DFT results

| Compound | Symmetry | System | Theory | Remark | Highest zone-center phonon [cm-1] | experiment |
|---|---|---|---|---|---|---|
| SrAl2TiO6 | R32 | - | SevenNet-l3i5 (machine-learned potential) | without LO-TO splitting | 805 | - |
| ZrGa3 | I4/mmm | using the TaGa3 cell parameters | PET-MAD-S 1.6 (machine-learned potential) | without LO-TO splitting | 290 | - |
| delafossite CuInO2 | - | - | DFT-r2SCAN | without LO-TO splitting | 669 | highest zone-centre phonon 678 cm⁻¹ (3-layer polytype, powder, Raman) |
| Sn2TiS3Se3 | P3m1 | - | MACE-MPA-0+D3(BJ) (machine-learned potential) | without LO-TO splitting | 337 | - |